Crystal  Symmetry  System  experiment  Method  Result
Ga5 La2 Zn3(101)  Ibam  -  -  r²SCAN  E_surf 0.98 J m-2
In2 Se1 Sn1  I4̄2d  -  -  r2SCAN+rVV10  bulk modulus B_0 43 GPa
Ni1 Sc1 Si3  Cmmm  -  -  r²SCAN  E_form -0.64 eV per atom
Li1 P1 Zn1  F4̄3m  -  -  the study of doping limits (r2SCAN, against HSE06's band edges)  n-type doping limit below the conduction band minimum 0.66 eV; E_F − E_V at the p-type doping limit -0.29 eV
anatase-type ZrO2  I41/amd  neutral O vacancy, O-rich  -  r²SCAN  ΔE_f 6.73 eV
ordered Ge₀.₅Si₀.₅S₂  I4̄  As incorporated on the S sublattice  -  the study of a defect (r2SCAN, against HSE06's band edges)  defect formation energy at mid-gap under the most favorable growth conditions 1.38 eV
O1 Pb1 Zr3  Cmcm  S interstitial defect  -  r²SCAN  M_tot(host cell + one S atom) − M_tot(host cell) 0.00 Bohr magnetons
α-NbO₂  I4₁/a  -  -  r²SCAN  net magnetization 0.00 μ_B/atom
tau-boride Ti₂Co₂₁B₆  -  -  -  r²SCAN  highest magnetic moment on any atom 2.11 Bohr magnetons; magnetization 1.06 T; spin polarization ratio at the Fermi energy (absolute value) 47 %; energy of the lowest non-ferromagnetic order relative to the ferromagnetic state 19 meV per magnetic atom
Al10Si2O19  Pm  -  -  r²SCAN  optical dielectric constant calculated with r2SCAN 2.64
As1 S3 Sb1  Pnma  -  -  r2SCAN+D4  net magnetization 0.00 μ_B/atom
B2 H3 In1 O14 Zn8  C2  -  -  r2SCANh  net magnetization 0.00 μ_B/atom
Br1 In1 O1  Pmmn  -  -  r2SCAN+rVV10  crystallographic density D_x 5.49 g cm⁻³; decomposition energy ΔE_d (compound minus competing phases) -2 meV/atom; cohesive energy E_c 3.84 eV per atom
Li2 O3 Pd1  C2/m  -  -  r2SCAN+rVV10  atomic volume 8.9 Å3/atom
B4 Mo1 Y1  Pbam  -  volume 10.51 Å³/atom (diffraction)  HSE  atomic volume 10.5 Å3/atom
CsCuSe4  P212121  -  -  r2SCAN+rVV10  bulk modulus B_0 19 GPa
Cu1 Pr1 Se3 Sr1  Pnma  -  -  r²SCAN  minimum anti-site pair energy 0.55 eV
paraelectric BaAl₂O₄  -  -  -  r2SCAN+rVV10  shear modulus μ 43 GPa; tensile modulus 113 GPa
Pr1 Rb1 Te4  P4/nbm  -  -  r²SCAN  crystallographic density D_x 5.41 g cm⁻³; decomposition energy ΔE_d (compound minus competing phases) -2 meV/atom
Ga15 In16 Sb32 W1  I4̄m2  -  -  r2SCAN+rVV10  atomic volume 31.5 Å3/atom
Pt2 Si3  P6₃/mmc  dilute Ca impurity  -  r²SCAN  solution enthalpy ΔH_sol of calcium -1.07 eV; solution energy of Ca at the solubility limit 1.27 eV; ΔV per Ca atom 11.2 Å3
CaCu2Al  P63/mmc  -  -  r²SCAN  atomic volume 19.2 Å3/atom
ordered MgTe₀.₂₅Se₀.₅S₀.₂₅  Pmn2₁  ion: Mn2+, site: Mg  -  a hybrid's calculation of manganese's light (HSE06 ΔSCF on r2SCAN+U's structure, scaled to measurement)  emission energy E_em of Mn²⁺ 2.163 eV
Ag5 Rb1 Se3  P4/nbm  -  -  r2SCANh  calculated direct band gap 0.24 eV; crystallographic density D_x 6.92 g cm⁻³; decomposition energy ΔE_d (compound minus competing phases) 9 meV/atom